Simulation summary

In$_2$S$_3$ (Cc) by hybrid DFT (HSE06) → calculated band gap 2.13 eV; vs measured: In2S3 (beta, tetragonal, I41/amd): band gap 2.0 eV (single crystal, optical absorption)
CdBaPF (P4/nmm) by DFT (r2SCAN) → magnetic moment 0.00 μB per atom
AlCu$_2$BS$_4$ (I-4) by DFT (r2SCAN) → volume 16.1 Å³ per atom
GaCr3S6 (I41/amd) by DFT (r2SCAN) → density 3.75 g/cm³, energy above competing phases -6 meV/atom, cohesive energy 4.11 eV/atom
VAl$_3$O$_6$ (R3) by r2SCAN+U → bulk modulus 246 GPa
pyrite-type SiO$_2$ (Pa-3) by DFT (r2SCAN) → magnetic moment 0.00 μB per atom
(001)-oriented Bi$_2$AgF$_{12}$ surface (P-1) by r2SCAN+rVV10 → surface energy 0.16 J/m²
GaCoFe$_4$ (P3m1), double counting: fixed, bands: pbesol, kelvin: 600 by PBEsol+DMFT at 600 K with a fixed double counting, paramagnetic → paramagnet's gap by DMFT 0.0 eV, paramagnet's largest lasting local moment along one axis by DMFT 2.20 μB, largest instantaneous local moment along one axis by DMFT 2.55 μB
AgGa2Te3I (Cm) by DFT (r2SCAN) → bulk modulus 26 GPa
CaCo$_4$Te$_4$O$_{12}$Br$_2$ (C2/c) by r2SCAN+U+rVV10 (remark: the magnetic order is undecided) → magnetic moment 0.00 μB per atom
LiNH$_7$B (P2$_1$2$_1$2$_1$) by r2SCAN+rVV10 → density 0.74 g/cm³, energy above competing phases -14 meV/atom, cohesive energy 3.30 eV/atom; vs measured: LiNH7B (Pnma): density 0.673 g/cm³ (powder)
BeBa$_3$O$_4$ (R-3c) by DFT (r2SCAN) → volume 17.6 Å³ per atom
(010)-oriented Ga$_6$V$_2$Hf$_3$ surface (Pmmn) by DFT (r2SCAN) → surface energy 1.87 J/m²
Pb4Ti2Sb2O13 (Imm2) by r2SCAN+rVV10 → formation energy -2.09 eV per atom
paramelaconite (Cu$_4$O$_3$) by r2SCAN+U+rVV10 → bulk modulus 142 GPa
BaDyCuTe3 (Cmcm) by hybrid DFT (HSE06) → volume 31.4 Å³ per atom
CdSrK$_2$Sb$_2$ (Pmc2$_1$) by DFT (r2SCAN) → volume 33.9 Å³ per atom
GaMgLa (P-62m) by r2SCAN+rVV10 → shear modulus 37.9 GPa, Young's modulus 92 GPa
Ni2Ge3O8 (Cmce) by r2SCAN+U → density 5.72 g/cm³, energy above competing phases 77 meV/atom
MnMgN$_2$ (R-3m) by DFT (r2SCAN) → largest atomic moment 2.56 μB, magnetisation 0.00 T, lead of parallel spins over the best other order -38 meV per magnetic atom
Fe$_2$La$_2$BaO$_7$ (I4/mmm) by DFT (r2SCAN) → shear modulus 77 GPa, Young's modulus 199 GPa
Zr2MoCd (Fm-3m), double counting: fixed, bands: pbesol, kelvin: 600 by PBEsol+DMFT at 600 K with a fixed double counting → magnetic ions' share of the states at the poorer edge of the gap by DMFT, taken as 0 if there is no gap or a wide band sets it 0.00 %
Ni$_3$CuO$_4$ (Cmmm) by r2SCAN+U → density 6.79 g/cm³, energy above competing phases 48 meV/atom
Zr2IrAl3 (P63/mmc), (11-20) surface by DFT (r2SCAN) → work function 4.00 eV
Pb$_4$AuRb$_3$ (Pmmn) by hybrid DFT (HSE06) → calculated band gap 0.67 eV
NdTh8 (I4/mmm), (301) surface by DFT (r2SCAN) → work function 3.54 eV
GaY$_3$O (Cmcm) by DFT (r2SCAN) → formation energy -1.58 eV per atom
SrCaMgP2 (P3m1) by DFT (r2SCAN) → density 2.73 g/cm³, energy above competing phases 53 meV/atom, cohesive energy 3.69 eV/atom
perovskite CaCsH$_3$ (Pm-3m) by r2SCANh → volume 19.5 Å³ per atom
In2SnBi2 (C2/m) by r2SCAN+rVV10 → bulk modulus 46 GPa
Fe$_2$YGe$_2$ (I4/mmm) by the RPA on a reaction (on r2SCAN's orbitals) → energy given off on taking up solid S by the RPA 2.31 eV per S atom
Mg$_2$BaSb$_2$ (P-3m1) by diffusion Monte Carlo on cohesion (with LDA's fixed nodes, against r2SCAN+rVV10) → correction by diffusion Monte Carlo to the cohesive energy -0.29 eV per atom